First-principles data

orthorhombic Li₄BaNaSi₂ (lithium barium sodium silicide) (space group Pmm2) (1 + 1 superlattice) was studied in GGA-PBE, where its density equals 2.217 g/cm³, its mean distance to the nearest neighbour equals 2.801 Å, its lattice constant a equals 4.537 Å, its lattice constant b equals 6.410 Å, its lattice constant c equals 6.290 Å and its mean distance from Ba to its 12 nearest neighbours equals 3.478 Å.
Within LDA (VWN), a sheet of InGaSe2 (two layers, parallel, Se over Se) is found to have a calculated smallest direct gap of 1.154 eV.
Within PW91, cubic Ta-Mo-Co compound Ta₂MoCo (space group Fm3̄m) is found to have a magnetic moment of 0.2 μB/atom.
A two-dimensional crystal of InSScTe₂ (two layers, turned 180°, S over a deeper Te) was studied in GGA-PBE, where its calculated smallest direct gap equals 1.054 eV.
Within DFT-LDA, a two-dimensional crystal of gallium selenide (GaSe) (two layers, turned 180°, Se over Se) is found to have a binding energy of the two layers of 0.066 J/m².
Within r²SCAN, Rh2SiGe (space group Pmc21) (1 + 1 superlattice) is found to have a density of states within about 0.4 eV of the Fermi level of 0.352 states/eV per atom.
monoclinic GeSiTiZr (space group P2₁) (2 + 2 superlattice) was studied in PW91, where its density of states within about 0.4 eV of the Fermi level equals 0.401 states/eV per atom.
rhombohedral NbSSe (space group R3m) was studied in PBE+D3(BJ), where its volume equals 20 Å³/atom.
Within SevenNet-l3i5 (machine-learned potential), rhombohedral Bi₂ScFeO₆ (bismuth scandium iron oxide) (space group R3) (1 + 1 superlattice) is found to have an elastic Debye temperature of 343.0 K.
Within MACE-MPA-0 (machine-learned potential), orthorhombic C₂HfN₂Zr₃ (space group Cmmm) (1 + 1 superlattice) is found to have a bulk modulus of 269 GPa.
trigonal ordered Ta₀.₅Nb₀.₅N (space group P3̄m1) was studied in SevenNet-0 (machine-learned potential), where its bulk modulus equals 307 GPa.
fcc platinum was studied in PW91, where its density of states within about 0.4 eV of the Fermi level equals 1.566 states/eV per atom.
CaAl2Si2-type As₂BaCd₂ was studied in GGA-PBEsol (remark: doubtful: it includes the strain energy of another functional's geometry), where its formation energy equals -0.6 eV/atom.
trigonal ordered NbS₁.₅Te₀.₅ (space group P3m1) was studied in GGA-PBEsol, where its calculated band gap equals 0.0 eV.
A two-dimensional crystal of SSeTi (two layers, turned 180°, S over Ti) was studied in DFT-LDA, where its work function equals 5.7 eV.
Within PET-OMat-S (machine-learned potential), monoclinic ordered PdSi₀.₅Ge₀.₅ (space group P2₁/c) (2 + 2 superlattice) is found to have a shear modulus (Hill average) of 45.20 GPa, a Young's modulus (Hill average) of 121.5 GPa, a Poisson's ratio (Hill average) of 0.344, a longitudinal speed of sound in a polycrystal of 4.811 km/s, a transverse speed of sound in a polycrystal of 2.347 km/s and an elastic Debye temperature of 312.4 K.
Within HSE, a two-dimensional crystal of BiSSbTe₂ (two layers, turned 180°, Te over Te) is found to have a calculated band gap of 0.8 eV.
hexagonal YAuGe (yttrium gold germanide) (space group P6₃mc) was studied in r²SCAN, where its calculated band gap equals 0.0 eV. In the lab, it shows a band gap of 0 eV (a metal, no gap).
trigonal Hg₂MgZnS₄ (mercury magnesium zinc sulfide) (space group P3m1) (1 + 1 superlattice) was studied in PET-OMat-S (machine-learned potential), where its formation energy equals -0.6 eV/atom.
Within GGA-PBEsol, ZnCNi3 (space group Pm-3m) is found to have a calculated band gap of 0.0 eV.
trigonal ZnMnSe₂ (zinc manganese selenide) (space group P3m1) was studied in DFT-LDA, where its magnetic moment equals 1.2 μB/atom.
hexagonal Nb-Al compound NbAl₅ (space group P6₃22) was studied in PET-MAD-S 1.6 (machine-learned potential), where its volume equals 16 Å³/atom.
Within GGA-PBE, monoclinic Hf₂O₈SiSn (space group Pc) (2 + 2 superlattice) is found to have a mean distance from Sn to its 6 nearest neighbours of 2.072 Å and a mean distance from Si to its 6 nearest neighbours of 1.866 Å.
Cu2ScAlO4 (space group P-3m1) (1 + 1 superlattice) was studied in HSE, where its calculated band gap equals 3.5 eV.
Within GGA-PBEsol, orthorhombic SSeSr (space group Cmme) (2 + 2 superlattice) is found to have a hole mass (harmonic mean over directions) of 0.849 m_e.
Within HSE03, a sheet of Sb2SSeTe (two layers, parallel, Te over Se) is found to have a calculated band gap of 0.4 eV.
CrMoN2 (space group P3m1) (2 + 2 superlattice) was studied in SevenNet-0 (machine-learned potential), where its volume equals 10 Å³/atom.
tetragonal CeCu₂GeSi (space group I4mm) was studied in GGA-PBE, where its density of states within about 0.4 eV of the Fermi level equals 1.161 states/eV per atom, its spin polarisation near the Fermi level equals 45.17 % and its largest spin moment on one atom equals 0.435 μB.
In3GaAl2Sb6 (space group P-4m2) was studied in GGA-PBEsol, where its formation energy equals -0.1 eV/atom.
Within GGA-PBEsol, HfZrSn2O8 (space group C222) is found to have a formation energy of -2.6 eV/atom.
Within GGA-PBEsol, FeNiB2 (space group Pmc21) is found to have a formation energy of -0.4 eV/atom.
Within PET-MAD-S 1.6 (machine-learned potential), trigonal CNNbTa (space group P3) (2 + 2 superlattice) is found to have a bulk modulus of 268 GPa.